DFT results

Within PET-MAD-S 1.6 (machine-learned potential), HgZn4S3Se2 (Cm) is found to have a lowest ω_opt(Γ) (< 0 if imaginary) of 21.47 cm⁻¹.
Within MACE-MPA-0 (machine-learned potential), HfN6Ti5 (C2/m, No. 12) (+0.8% uniaxial strain along [100]) is found to have an average volume per atom of 10.0 A^3/atom.
ReTe4W (P-6m2, No. 187) was studied in r2SCAN+rVV10, where its E_form equals 0.05 eV/atom.
CdZnSSe (P3m1) (at 2 GPa) was studied in Stillinger-Weber (force field), where its average volume per atom equals 23.0 A^3/atom.
Within PBE+D3(BJ), GaInSSe (P-6m2, No. 187) is found to have an average volume per atom of 25.3 A^3/atom.
Within GFN1-xTB (tight binding), spinel LiTi2O4 (Fd-3m) (+4.5% biaxial strain in the (001) plane) is found to have an average volume per atom of 8.2 A^3/atom. In experiments on unstrained LiTi2O4 (Fd-3m), the volume is 10.55 Å³/atom (diffraction).
HfW3Si8 (Cmmm) was studied in DFT-PBEsol, where its average volume per atom equals 13.9 A^3/atom.
Within LAK, VMoCo2Si2 (P-4m2) (at 6 GPa) (remark: doubtful) is found to have a density of states within about 0.2 eV of the Fermi energy of 0.911 states/eV per atom.
Within DFT-PBEsol, Hf4N5Sc (I4/m, No. 87) (-3% uniaxial strain along [110]) is found to have a density of states within about 0.2 eV of the Fermi energy of 0.267 states/eV per atom, a ΔE vs. the undeformed cell of 15.70 meV per atom and a uniaxial tensile stress (negative in compression) of -15.24 GPa.
Within DFT-PBE, NbTaW2 (Cmm2, No. 35) is found to have an average volume per atom of 17.1 A^3/atom.
Within r2SCAN+SOC, CuPtZr2 (P4/mmm, No. 123) (remark: doubtful: it includes the strain energy of another functional's geometry) is found to have an E_form of -0.57 eV/atom.
Within WC, H3LiPb (Pm-3m, No. 221) is found to have a density of states within about 0.2 eV of the Fermi energy of 0.138 states/eV per atom.